Computed values

When CrTaP2 in P3m1 is calculated with PBE, the V/N is 18.0 Å³ per atom.
We ran SevenNet-l3i5 (machine-learned potential) on LiGe3P3 in Pmc2_1 and found that its V/N is 20.8 Å³ per atom.
We ran SevenNet-0 (machine-learned potential) on Al2PSb in Ima2 and found that its V/N is 24.8 Å³ per atom.
When zircon-type BNbO4 is calculated with PBE, the V/N is 9.1 Å³ per atom. In experiments on it, the volume is 8.81 Å³/atom (diffraction).
When NbHf3O8 in Pm-3m (-3% biaxial strain in the (001) plane) is calculated with r2SCAN, the V/N is 10.1 Å³ per atom.
We ran AM05 on alpha-Bi2Mg3 in P-3m1 and found that its V/N is 27.7 Å³ per atom.
When Zn2SSe in P3m1 is calculated with PBEsol, the V/N is 20.8 Å³ per atom.
When GaBPSb in R3m is calculated with rev-vdW-DF2, the V/N is 18.7 Å³ per atom.
We ran r2SCAN on PbSi9 in I-4 and found that its V/N is 21.6 Å³ per atom.
When B20 MnSi in P213 (+0.8% uniaxial strain along [111]) is calculated with PET-OMat-S (machine-learned potential), the V/N is 11.6 Å³ per atom. When unstrained MnSi (P213) is measured, the volume is 11.84 Å³/atom (diffraction).
We ran r2SCAN on anatase-type SnO2 and found that its V/N is 13.6 Å³ per atom. Experimentally, SnO2 (P42/mnm) has a volume of 11.92 Å³/atom (diffraction).
We ran MACE-MPA-0+D3(BJ) (machine-learned potential) on YInScN3 in P-3m1 (+0.75% biaxial strain in the (0001) plane) and found that its V/N is 13.0 Å³ per atom.